Calculated properties

At the DFT-PBEsol level, Tl2Ag2HfTe4 [P42/mcm] (compare: mixture) shows a volume in PBEsol of 31.39 Å³ per atom and a formation energy in PBEsol of -0.346 eV per atom.
According to DFT-PBEsol, Sc16Ge11Te [P-4] (compare: mixture) has a volume in PBEsol of 19.72 Å³ per atom, a formation energy in PBEsol of -0.903 eV per atom and a largest moment on an atom in PBEsol of 0.00 μB.
At the DFT-PBEsol level, Nb₂O₅ [C2/m, No. 12] (compare: structure) shows a volume in PBEsol of 13.34 Å³ per atom and a formation energy in PBEsol of -2.676 eV per atom. In experiments on Nb2O5 (C2/m), the volume is 14.64 Å³/atom (diffraction). In experiments on Nb2O5 (phase not stated), the formation enthalpy is -455.2 kcal/mol, or -2.82 eV/atom (298 K, combustion calorimetry).
According to DFT-PBEsol, InSnI₄ [P1, No. 1] (compare: mixture) has a volume in PBEsol of 43.83 Å³ per atom and a formation energy in PBEsol of -0.430 eV per atom.
According to DFT-PBEsol, BaPd [P63/mmc] (compare: structure) has a volume in PBEsol of 36.51 Å³ per atom and a formation energy in PBEsol of -0.457 eV per atom.
At the DFT-PBEsol level, K3Au [Cmcm] (compare: mixture) shows a volume in PBEsol of 45.16 Å³ per atom and a formation energy in PBEsol of -0.089 eV per atom.
At the DFT-PBEsol level, ScMg2 [P-3m1] (compare: mixture) shows a volume in PBEsol of 23.08 Å³ per atom, a formation energy in PBEsol of 0.000 eV per atom and a largest moment on an atom in PBEsol of 0.21 μB.
At the DFT-PBEsol level, Mo₃Pd₂₅In₄ [Fm3̄m, No. 225] (compare: mixture) shows a volume in PBEsol of 15.12 Å³ per atom, a formation energy in PBEsol of -0.250 eV per atom and a largest moment on an atom in PBEsol of 0.00 μB.
At the DFT-PBEsol level, V6Ni16Si7 [Fm-3m] (compare: elements) shows a volume in PBEsol of 11.25 Å³ per atom, a formation energy in PBEsol of -0.522 eV per atom and a largest moment on an atom in PBEsol of 0.83 μB.
According to DFT-PBEsol, HfTi₂O₆ [Fddd, No. 70] (compare: mixture) has a volume in PBEsol of 12.18 Å³ per atom and a formation energy in PBEsol of -3.237 eV per atom.
At the DFT-PBEsol level, Sc₉V₆C₁₄ [C2/m, No. 12] (compare: mixture) shows a volume in PBEsol of 11.18 Å³ per atom and a formation energy in PBEsol of -0.597 eV per atom.
According to DFT-PBEsol, BaCoGeO [P4/nmm] (compare: mixture) has a volume in PBEsol of 17.09 Å³ per atom, a formation energy in PBEsol of -1.376 eV per atom and a largest moment on an atom in PBEsol of 0.00 μB.
At the DFT-PBEsol level, K2B3C13 [P6/mmm] (compare: mixture) shows a volume in PBEsol of 13.32 Å³ per atom and a formation energy in PBEsol of -0.065 eV per atom.
According to DFT-PBEsol, NiThN₂ [I4/mcm, No. 140] (compare: mixture) has a volume in PBEsol of 12.43 Å³ per atom and a formation energy in PBEsol of -1.007 eV per atom.
At the DFT-PBEsol level, CoMn₃MoN₅ [P6₃mc, No. 186] (compare: mixture) shows a volume in PBEsol of 8.66 Å³ per atom, a formation energy in PBEsol of -0.307 eV per atom and a largest moment on an atom in PBEsol of 2.63 μB.
According to DFT-PBEsol, Ca₁₈Mg₅PtO₂₄ [P1̄, No. 2] (compare: mixture) has a volume in PBEsol of 12.67 Å³ per atom and a formation energy in PBEsol of -2.789 eV per atom.